ZrScN$_{2}$ (P4/mmm), 1 + 1 superlattice by DFT (PBEsol) => theoretical band gap 0.00 eV
PbGe (F$\bar{4}$3m) by DFT (PBE) (remark: without LO-TO splitting) => top optical phonon 170 cm⁻¹
LaRuGa (P4/nmm) by DFT (PBEsol) => density of states within about 0.2 eV of the Fermi level 0.467 states/eV per atom, shear modulus (Hill average) 22.14 GPa, Young's modulus (Hill average) 59.71 GPa, elastic constant C11 150.6 GPa, elastic constant C12 67.62 GPa, elastic constant C13 27.69 GPa
Ba$_{2}$InVO$_{6}$ (Fm$\bar{3}$m) by SevenNet-l3i5 (machine-learned potential) => bulk modulus 137 GPa
PbFCl-type SrFBr by DFT (PBEsol) => bulk modulus 46 GPa [lab value: bulk modulus 51 GPa]
pyrite iron disulfide, at 10 GPa by GLLB-SC => mean electron mass 0.40 electron masses
B11 TiAu (P4/nmm) by DFT (PBEsol) => resistivity times mean free path, ρλ (in the basal plane) 11.23 10⁻¹⁶ Ω m², resistivity times mean free path, ρλ (along c) 26.00 10⁻¹⁶ Ω m²
TiF$_{2}$ (titanium difluoride) (Fm$\bar{3}$m) by DFT (r2SCAN) => density 4.191 g/cm³, mean distance to the nearest neighbour 2.227 Å, lattice constant a 5.144 Å, mean distance from the F site to its 10 nearest neighbours 2.434 Å [lab value: a = 5.155 Å (fluorite, 298 K, X-ray powder diffraction); TiF2 (phase not stated): density 3.7 g/cm³]
HfZr$_{2}$C$_{3}$ (P$\bar{3}$m1) by PET-OMat-S (machine-learned potential) => energy of formation -0.95 eV per atom
CaZn$_{2}$As$_{2}$ (P$\bar{3}$m1) by DFT (PBEsol) => lattice constant a 4.125 Å, lattice constant c 6.914 Å, density 5.227 g/cm³, mean distance to the nearest neighbour 2.598 Å, shortest distance from Ca to its first shell of neighbours 2.972 Å, longest distance from Ca to its first shell of neighbours 2.972 Å [lab value: a = 4.162, c = 7.01 Å (diffraction), density 5.06 g/cm³ (CaAl2Si2 type, X-ray density, X-ray diffraction)]
cubic cadmium selenide (F$\bar{4}$3m) by RPBE => mean electron mass 0.06 electron masses [lab value: CdSe (F-43m): electron mass 0.119 m_e (film, doped, 10.5 nm, 4.2 K, cyclotron resonance)]
ScInN$_{2}$ (P3m1) by DFT (PBEsol) => lowest optical phonon at the zone centre (negative if imaginary) 121.8 cm⁻¹, mean electronic relative permittivity 6.910, mean lattice thermal conductivity at 300 K 57.78 W/(m K), lattice thermal conductivity across the c axis at 300 K 66.36 W/(m K), lattice thermal conductivity along the c axis at 300 K 40.64 W/(m K), mean lattice thermal conductivity at 300 K with a single isotope of each element 58.05 W/(m K)
chalcopyrite copper gallium diselenide by DFT (PBEsol) => volume 21.5 Å³ per atom [lab value: volume 21.76 Å³/atom (293 K, diffraction)]
WMoC (I-4m2) by DFT (PBE) => theoretical band gap 0.00 eV
Sr2TeSe (P4/mmm) by DFT (PBE) => volume 34.7 Å³ per atom
L12 AuCu3 (Pm-3m), at 8 GPa by DFT (PBEsol) => density of states within about 0.2 eV of the Fermi level 0.268 states/eV per atom, shear modulus (Hill average) 67.52 GPa, Young's modulus (Hill average) 183.3 GPa, elastic constant C11 265.9 GPa, elastic constant C12 189.3 GPa, elastic constant C44 98.62 GPa [lab value: AuCu3 (Pm-3m) at ambient pressure: C12 138.3 GPa (single crystal); AuCu3 (fcc, Fm-3m) at ambient pressure: Young's modulus 114.74 GPa (polycrystal); AuCu3 (fcc, Pm-3m) at ambient pressure: C11 190.7 GPa (single crystal, ordered), C44 66.3 GPa (single crystal, ordered)]